Ga₅NSb₄ in Cm was studied in PBEsol, where its volume equals 24.1 Å³/atom.

Within TASK, MgIn2GeO6 in R3 is found to have an electron effective mass of 0.30 m_e.

Within Stillinger-Weber (force field), Cd₇S₄Te₃ in Imm2 is found to have a bulk modulus of 51 GPa.

alpha-oxygen (at p = 3 GPa) was studied in r2SCAN+D3(BJ), where its largest spin moment on one atom equals 0.658 μB.

Within MVS, beryllium copper indium selenide (BeCuInSe₃) in Cm is found to have a computed band gap of 1.29 eV.

Within r2SCAN+SOC, TiNb2MoN4 in Pmm2 is found to have a formation energy of -1.23 eV/atom.

the Ta-Cu-Al compound TaCu₅Al₄ in P4/mmm (at the lattice parameters of TaRu₅Al₄) was studied in PBEsol, where its mean distance to the nearest neighbour equals 2.575 Å and its mean distance from the Cu site to its first shell of neighbours equals 2.769 Å.

Within r²SCAN, the Mo-Pd-Ir compound Mo₂Pd₅Ir in Amm2 is found to have a density of 12.87 g/cm³, a mean distance to the nearest neighbour of 2.684 Å, a lattice constant a of 4.535 Å, a lattice constant b of 5.423 Å, a lattice constant c of 9.614 Å and a mean distance from Ir to its 12 nearest neighbours of 2.757 Å.

Within PET-OMat-S (machine-learned potential), Ba₂PI in R3̄m is found to have an elastic constant C44 of 13.18 GPa, a Poisson's ratio (Hill average) of 0.269, a longitudinal speed of sound in a polycrystal of 3.070 km/s, a transverse speed of sound in a polycrystal of 1.726 km/s and an elastic Debye temperature of 165.2 K.

cobalt(II) metaphosphate in P3̄1m (at the lattice parameters of CoAs₂O₆) was studied in PBEsol, where its largest spin moment on one atom equals 2.638 μB.

Within HISS, silver copper vanadium telluride (Ag₂CuVTe₄) in P4̄2m is found to have a bulk modulus of 20 GPa.

Within r²SCAN, cesium scandium selenide (CsScSe₂) in R3m (remark: doubtful) is found to have a hole mass (harmonic mean over directions) of 0.483 m_e.

Within r2SCAN+D3(BJ), ZnAgAsO₄ in Cmcm is found to have a static dielectric constant of 21.8.

the Ag-Au compound Ag₃Au₅ in Amm2 was studied in PBEsol, where its density of states within about 0.4 eV of the Fermi level equals 0.290 states/eV per atom, its shear modulus (Hill average) equals 38.39 GPa, its Young's modulus (Hill average) equals 106.2 GPa, its highest zone-centre vibration of the computed cell equals 170.5 cm⁻¹, its energy of mixing from Au and Ag in the P63/mmc structure equals -51.14 meV/atom and its Poisson's ratio (Hill average) equals 0.383.

Within PBEsol, scandium zirconium nitride (ScZrN₂) in R3̄m is found to have an elastic constant C13 of 133.1 GPa, an elastic constant C33 of 446.8 GPa, an elastic constant C44 of 182.9 GPa, a Drude plasma energy (mean over directions) of 6.560 eV, a Drude plasma energy (in the basal plane) of 6.628 eV and a Drude plasma energy (along c) of 6.424 eV.

Within v2-sregTM, GeSnO3 in R-3 is found to have a computed smallest direct gap of 2.963 eV.

Within PET-OMat-S (machine-learned potential), cesium copper telluride (CsCuTe) in P6̄m2 is found to have a lowest optical phonon at the zone centre (negative if imaginary) of 54.19 cm⁻¹.

Within HSE06+D3(BJ), gallium sulfide (Ga₂S₅) in C2/m is found to have a bulk modulus of 27 GPa.

Within r²SCAN, LiAs₃O₈ in C2/m is found to have a lattice constant a of 7.928 Å.

Al4PAsSb2 in R3m was studied in AK13, where its hole mass (harmonic mean over directions) equals 0.332 m_e.

Sc₈Si₅C in I4̄ was studied in PET-OMat-S (machine-learned potential), where its lowest optical phonon at the zone centre (negative if imaginary) equals 56.92 cm⁻¹.

Within HSE06, silver indium tin selenide (AgInSnSe₄) in I4̄ is found to have a volume of 29.1 Å³/atom.

Within r²SCAN, Zr3Sn in Pmmn is found to have a lattice constant a of 5.141 Å, a lattice constant b of 6.110 Å, a lattice constant c of 5.710 Å, a density of 7.265 g/cm³ and a mean distance to the nearest neighbour of 3.053 Å.

GeBi₂Te₄ in R3̄m was studied in r2SCAN+rVV10 (remark: without LO-TO splitting), where its highest zone-center phonon equals 153 cm-1. Experiment gives it a highest zone-centre phonon of 159.8 cm⁻¹ (single crystal, 4 K, Raman scattering).

InGa5Te3Se3 in Cm (+2% uniaxial strain along [010]) was studied in rVV10, where its computed smallest direct gap equals 0.307 eV.

In3GaBi4 in P-43m was studied in TPSS, where its density of states within about 0.2 eV of the Fermi level equals 0.108 states/eV per atom.

AgH4MoNO4 in I-4 was studied in PET-OMAD-S+D3(BJ) (machine-learned potential) (remark: without LO-TO splitting), where its highest zone-center phonon equals 3175 cm-1.

Cu3CeBi2 in P-3m1 was studied in HSE06, where its magnetic moment equals 0.19 μB/atom.

Within r²SCAN, ordered Sn₀.₅Ge₂.₅C in Cmm2 (at p = 6 GPa) (remark: doubtful: the cell's symmetry or starting geometry may have kept it from a lower structure) is found to have a volume of 17.0 Å³/atom.

the V-Mo-Ir compound VMoIr₆ in Fm3̄m was studied in r²SCAN, where its density equals 18.99 g/cm³, its mean distance to the nearest neighbour equals 2.719 Å, its lattice constant a equals 7.690 Å, its mean distance from V to its 12 nearest neighbours equals 2.719 Å and its mean distance from Mo to its 12 nearest neighbours equals 2.719 Å.

the La-Al-Zn compound La₂AlZn in Cmmm was studied in HSE06, where its density of states within about 0.4 eV of the Fermi level equals 0.638 states/eV per atom and its highest zone-centre vibration of the computed cell equals 232.1 cm⁻¹.

the Co-Ni-Fe compound CoNi₃Fe₂ in P2/m was studied in PBEsol, where its mean distance from the Fe site to its 11 nearest neighbours equals 2.472 Å.